compound  space group  case  theory  result  measured
SnSe2  I41/amd  -  DFT-PBE  lattice constant a 7.831 Å; lattice parameter c 11.04 Å  -
Hf4Tl3  No. 191  -  DFT-PBEsol  lattice constant a 5.685 Å; lattice parameter c 5.422 Å; volumetric mass density 14.52 g/cm3; mean NN distance 2.858 Å; Tl–neighbour distance averaged over the 12 closest atoms 3.064 Å  -
Cd6S3SeTe2  No. 156  -  DFT-PBE  lattice constant a 4.374 Å; lattice parameter c 21.47 Å  -
TiSnS4  No. 10  -  PBE+D3(BJ)  lattice constant a 5.582 Å; cell parameter along the b axis 3.522 Å; lattice parameter c 6.240 Å; volumetric mass density 3.992 g/cm3; mean NN distance 2.466 Å; lattice angle β of the conventional cell 91.22 deg  -
Sb2SeTe2  No. 12  Te-site Bi (6-fold site), substituted fraction x = 1/12  PBE+D3(BJ)  lattice constant a 7.185 Å; cell parameter along the b axis 4.215 Å; lattice parameter c 19.60 Å; mean dopant–neighbour distance over the 6 closest atoms 3.116 Å; ΔV_atom/V_atom -0.600 %  -
B1 cadmium sulfide  -  Cd-site Mn, substituted fraction x = 1/16  DFT-r2SCAN  lattice constant a 5.448 Å; mean dopant–neighbour distance over the 6 closest atoms 2.658 Å; ΔV_atom/V_atom -0.814 %  -
barium calcium tungstate  No. 87  -  DFT-r2SCAN  lattice constant a 5.928 Å; lattice parameter c 8.440 Å; volumetric mass density 6.657 g/cm3; mean NN distance 2.141 Å; Ba–neighbour distance averaged over the 12 closest atoms 2.980 Å  a = 5.937, c = 8.402 Å (diffraction)
Mg3Zn3S5Se  No. 156  Zn-site Au (site 3 of 3), substituted fraction x = 1/9  DFT-PBEsol  lattice constant a 3.915 Å; lattice parameter c 19.45 Å; mean dopant–neighbour distance over the 4 closest atoms 2.514 Å; ΔV_atom/V_atom 0.554 %  -
TiNbGe2Si2  No. 5  -  DFT-PBE  lattice constant a 4.929 Å; cell parameter along the b axis 8.533 Å; lattice parameter c 5.027 Å; volumetric mass density 6.162 g/cm3; mean NN distance 2.600 Å; lattice angle β of the conventional cell 119.3 deg  -
rock-salt barium telluride  -  Te-site Sb, substituted fraction x = 1/16  DFT-r2SCAN  lattice constant a 7.067 Å; mean dopant–neighbour distance over the 6 closest atoms 3.547 Å; ΔV_atom/V_atom 0.110 %  -
Na2ZnTaO4  No. 187  O-site N (next to 3 Ta), with 25% nitrogen  DFT-r2SCAN  lattice constant a 3.542 Å; lattice parameter c 9.528 Å; mean dopant–neighbour distance over the 3 closest atoms 2.045 Å  -
In2AlAsSb2  No. 8  -  DFT (LDA)  lattice constant a 7.563 Å; cell parameter along the b axis 13.17 Å; lattice parameter c 4.366 Å  -
HfZr2TiO8  No. 82  -  DFT-PBEsol  lattice constant a 5.010 Å; lattice parameter c 10.36 Å  -
Si2CGe  No. 8  -  DFT (LDA)  lattice constant a 11.54 Å; cell parameter along the b axis 3.392 Å; lattice parameter c 9.907 Å  -
Sb4Te5Se  No. 6  Te-site P (site 5 of 5), with 20% phosphorus  PBE+D3(BJ)  lattice constant a 7.471 Å; cell parameter along the b axis 4.109 Å; lattice parameter c 9.609 Å; mean dopant–neighbour distance over the 6 closest atoms 2.911 Å; ΔV_atom/V_atom -6.984 %  -
hafnium titanate  No. 4  Ti-site Nb, with 12.5% niobium  DFT-PBEsol  lattice constant a 4.853 Å; cell parameter along the b axis 4.938 Å; lattice parameter c 5.106 Å; mean dopant–neighbour distance over the 7 closest atoms 2.052 Å; ΔV_atom/V_atom 0.830 %  -